* Be3H4Te5Zn4 (space group P-4): r2SCAN+rVV10 ρ 4.69 g/cm^3, E_hull (compound itself excluded from the hull) 41 meV per atom, crystal binding energy relative to isolated atoms 2.84 eV per atom
* TaV13S26 (space group P-3): r2SCAN (remark: the magnetic order is undecided) net magnetization 0.4 μB per atom
* ScSe2SiTe (space group P-1): HSE06 calculated lowest direct bandgap 1.79 eV, calculated band-gap energy (incl. SOC) 1.50 eV
* BiNaTe2 (space group C2/c): r2SCAN+rVV10 modulus of rigidity 13 GPa, Young's modulus (Y) 32 GPa
* Mo5InB5 (space group I-4m2): r2SCAN net magnetization 0.0 μB per atom
* Ba24O31RuSZr3 (space group Pmm2): r2SCAN (remark: the magnetic order is undecided) maximum local moment m_max 1.17 μ_B, J_s 0.02 T, E(lowest non-FM order) − E(FM) 0.0 meV per magnetic atom
* Ca2O4Sn (space group Pbam), (101) face: r2SCAN (remark: on (101), next to Ca and O) ΔE‡_diss from H2(g) (r²SCAN) 0.04 eV, energy barrier for H2 dissociation from the molecularly adsorbed state (r²SCAN) 0.19 eV, transition-state (TS) energy for H2 splitting at the r2SCAN level 0.04 eV, r2SCAN dissociative adsorption energy of H2 (adjacent fragments) -0.10 eV
* LaLuTiO5 (space group Pnma), ion: O, by: vacancy, directions: 1: a learned potential (on structures that it relaxed and DFT didn't) activation energy for oxygen migration by the vacancy mechanism along the most favourable path, from a machine-learned interatomic potential 0.26 eV
* Ca7Pt3 (space group P63mc): r2SCAN modulus of rigidity 12 GPa, Young's modulus (Y) 32 GPa
* AlNiPt2 (space group P4/mmm), (111) face: r2SCAN molecular H2O adsorption energy (DFT, r2SCAN) -0.62 eV
* double perovskite Ba2O6TaY (space group Fm-3m): r2SCAN average volume per atom 15 Å^3/atom
* GaSi3C3N (space group Pm): r2SCAN average volume per atom 11 Å^3/atom
* BiLa3S3 (space group P2_13): r2SCAN+rVV10 ρ 6.41 g/cm^3, E_hull (compound itself excluded from the hull) 84 meV per atom, crystal binding energy relative to isolated atoms 5.60 eV per atom
* Rh2HfSn (space group P63/mmc): r2SCAN net magnetization 0.0 μB per atom
* BeNiTa (space group Imma): r2SCAN formation energy from the elements -0.3 eV per atom
* BaFeO9Si3 (space group Ama2): r2SCAN+U net magnetization 0.0 μB per atom
* Ge24K2Li4P24Sr (space group P4/m): r2SCAN+rVV10, with faces that a learned potential relaxed and DFT didn't E_f (5 nm NP, from slabs relaxed by MLIP, not DFT) -0.103 eV per atom
* EuO48V16Zn7 (space group C2/m), (001) face: r2SCAN γ_surf 0.6 J/m2
* Li2Na2O6TeZn (space group Fddd): HSE06 average volume per atom 11 Å^3/atom
* BaLi2O5Sc2Sr2Te2 (space group I4/mmm): r2SCAN net magnetization 0.0 μB per atom
* 1T-NbTe2: r2SCAN+D4 incompressibility 30 GPa
* Ti4Sb2O (space group I4/mmm): r2SCAN ρ 6.20 g/cm^3, E_hull (compound itself excluded from the hull) 83 meV per atom, crystal binding energy relative to isolated atoms 4.93 eV per atom, density of states at the Fermi energy 0.74 per eV per atom
* Nd2O7SbY (space group C222_1): PBEsol ρ 6.49 g/cm^3, E_hull (compound itself excluded from the hull) 36 meV per atom
* Cs2Si4Zn (space group Fddd): r2SCAN ρ 2.99 g/cm^3, E_hull (compound itself excluded from the hull) 47 meV per atom, crystal binding energy relative to isolated atoms 3.12 eV per atom
* Ta3Re (space group Fm-3m): PBEsol modulus of rigidity 84 GPa, Young's modulus (Y) 228 GPa
* BFe4P2 (space group I4/mcm), compare: mixture: RPBE against the same mixture relaxed again RPBE energy relative to the mixture of competing phases 137 meV per atom
* AgCuS4SiZn (space group I-4), (110) face, slab: large: the study of adsorption in HSE06+D4 (starting from r2SCAN's structures) ΔE_ads(CO) at the HSE06-D4 level -0.82 eV
* Na2O5Si2 (space group P2/c): r2SCAN+rVV10 average volume per atom 14 Å^3/atom [measured: Na2O5Si2 (P21/c): volume = 13.64 Å³/atom (diffraction)]
* Ca2Li2SiTe (space group P2_1/c): r2SCAN net magnetization 0.0 μB per atom
* Ag2Hg4Ni3F30 (space group P-3): HSE06 calculated lowest direct bandgap 3.11 eV
* CdGa2Se4 (space group R3): r2SCAN+rVV10 ρ 4.96 g/cm^3, E_hull (compound itself excluded from the hull) 30 meV per atom, crystal binding energy relative to isolated atoms 3.30 eV per atom [measured: CdGa2Se4 (defect chalcopyrite, I-4): density = 5.32 g/cm³]
* AlZn (space group P4/nmm), (102) face: the study of adsorption in HSE06 (starting from r2SCAN's structures) HSE06 ΔE_ads(Cl) -1.17 eV